Gd2CN2O2 (space group P-3m1) by PBEsol → mass density 6.446 g/cm3, mean NN distance 1.817 Å, lattice constant a 3.753 Å, lattice parameter c 8.162 Å, Gd-site bond length averaged over the 7 nearest neighbours 2.397 Å [experiment: a = 3.781 Å (powder X-ray diffraction)]
tetragonal ordered PbSe0.25Te0.75 (space group P4/mmm), -1.5% biaxial strain in the (110) plane by PBEsol → computed band gap Eg 0.15 eV
tetragonal Nb1 W4 (space group I4/mmm) by MS-B86bl → DOS within ~0.2 eV of EF 0.333 states/eV per atom
orthorhombic Br1 I2 K2 Na1 (space group Immm) by vdW-DF → Voigt–Reuss–Hill shear modulus 8.15 GPa, Hill-averaged Young's modulus 20.95 GPa, ω_max(Γ) of the simulation cell 152.1 cm⁻¹, ν (Hill average) 0.285, aggregate compressional wave velocity VP 3.005 km s⁻¹, transverse acoustic velocity vT in polycrystalline form 1.647 km s⁻¹
tetragonal Al4 Ni5 Si1 (space group P4/mmm) by PBEsol (remark: without LO-TO splitting) → highest Γ-point phonon frequency 368 cm⁻¹
trigonal C9 Ge1 Sn2 (space group P3m1) by PBEsol → E_f 0.91 eV/atom
tetragonal ordered CsMgAs0.5Sb0.5 (space group P4mm) by PET-MAD-S 1.6 (machine-learned potential) → Voigt–Reuss–Hill shear modulus 15.16 GPa, Hill-averaged Young's modulus 36.41 GPa, single-crystal elastic constant C11 49.47 GPa, single-crystal elastic constant C12 4.19 GPa, single-crystal elastic constant C13 12.67 GPa, single-crystal elastic constant C33 27.67 GPa
monoclinic F5 Si1 Te2 (space group C2/m) by r2SCAN (remark: doubtful: it includes the strain energy of another functional's geometry) → E_f -2.38 eV/atom
cubic Cu7 Ni1 (space group Fm-3m), on the lattice of PdCu7 by PBEsol → computed band gap Eg 0.00 eV
CdPbP2 (space group I-42d) by PBEsol+D3 → average volume per atom 25.7 Å^3/atom
trigonal Hf1 S1 Se7 Sn3 (space group P3m1) by vdW-DF2 → computed band gap Eg 0.40 eV
hexagonal Cu5 Pd1 (space group P-62m) by PBEsol → E_f -0.04 eV/atom
orthorhombic Cs1 H2 I1 (space group Pmmn), +0.8% biaxial strain in the (001) plane by LDA → E_strain 0.299 meV/atom, average in-plane stress (tensile positive) 0.215 GPa
RbKO (space group F-43m) by SevenNet-0 (machine-learned potential) → lowest optical phonon frequency at Γ (imaginary shown as negative) 118.5 cm⁻¹
monoclinic Co1 Fe2 Pt6 Zr3 (space group C2/m) by PBEsol+SOC → net spin moment 0.38 μB per atom
monoclinic Ba1 Se2 (space group C2/c) by AM05 → average volume per atom 32.5 Å^3/atom [experiment: volume = 33.10 Å³/atom (diffraction)]
rhombohedral O8 Pb3 Ta2 (space group R-3m), on the lattice of Ba3Ta2O8 by HSE06 → computed band gap Eg 4.33 eV
KZrF5 (space group Immm), -1.5% biaxial strain in the (001) plane, other dimensions held by PBEsol (remark: without LO-TO splitting) → highest Γ-point phonon frequency 593 cm⁻¹
tetragonal Ge2 Ru1 (space group I4/mcm) by HSE06 → Debye temperature ΘD from the average sound velocity 416.1 K
rhombohedral Lu2 O3 (space group R-3) by PBEsol → lowest optical phonon frequency at Γ (imaginary shown as negative) 98.76 cm⁻¹, direction-averaged lattice contribution to the thermal conductivity at 300 K 10.02 W/m-K, basal-plane (⊥ c) lattice thermal conductivity at T = 300 K 11.59 W/m-K, lattice contribution to the c-axis thermal conductivity at 300 K 6.879 W/m-K, average lattice thermal conductivity of the isotopically pure crystal at 300 K 10.02 W/m-K [experiment: Lu2 O3 (Ia-3): thermal conductivity = 12.2 W/(m K) (undoped); Lu2 O3 (bixbyite): thermal conductivity = 12.2 W/(m K) (undoped)]
hexagonal Ir1 Sr1 Zn1 (space group P-6m2) by MS2 → average volume per atom 22.6 Å^3/atom
orthorhombic Pt1 Ta1 (space group Pmma) by PET-OMAD-S (machine-learned potential) → average volume per atom 15.9 Å^3/atom
hexagonal Co1 Mo3 Rh2 (space group P-6m2), at 4 GPa by PBEsol+SOC → net spin moment 0.00 μB per atom
trigonal K1 Li1 Mg1 Te2 (space group P3m1) by r2SCAN → directionally averaged hole effective mass (harmonic mean) 0.702 m_0